| Crystal | Space group | Case | Theory | Remark | Result | observed |
|---|---|---|---|---|---|---|
| As₂FeAlO₆ | R3m | - | DFT (PBEsol) | - | largest on-site spin moment 3.974 Bohr magnetons | - |
| chalcopyrite ZnSnAs₂(110) surface | - | slab thickness = 8.3 Å | hybrid DFT (HSE06) | - | calculated smallest direct gap 1.438 eV | bulk ZnSnAs2 (I-42d): band gap = 0.7 eV (polycrystal, thermal gap from Arrhenius slope of high-temperature conductivity) |
| D8m Mo₅Si₃ | - | In_Si center (next to 8 Mo and 2 Si), x_In = 16.7% | DFT (PBEsol) | - | density of states within about 0.4 eV of the Fermi energy 0.592 states/eV per atom | - |
| ordered Hg₀.₄Zn₀.₆S₀.₈Se₀.₂(11-20) surface | R3m | slab thickness = 7.9 Å | DFT (PBE) | - | electron affinity 4.03 eV | - |
| PbSiGe₂(11-20) surface | P3m1 | slab thickness = 10.6 Å | DFT (PBE) | - | mean nearest-neighbour (NN) spacing 2.513 angstrom; z_max − z_min of the slab's atomic positions 9.683 angstrom; minimum atomic pair distance r_min 2.335 angstrom | - |
| ordered NbAs₀.₅P₀.₅ | P1 | Ti_Nb center (site 2 of 4), sublattice concentration 1/12 | AM05 | doubtful: it includes the strain energy of another functional's geometry | ΔE_sub -0.02 eV | - |
| fluorite-type CoSi₂ | Fm-3m | - | DFT (PBE) | doubtful: it includes the strain energy of another functional's geometry | ΔHf -0.45 eV/atom | formation enthalpy = -102.9 kJ/mol, or -0.3555 eV/atom |
| LiPt₂Sn | P6₃/mmc | - | DFT (PBE) | - | atomic volume 18.1 Å³ per atom | - |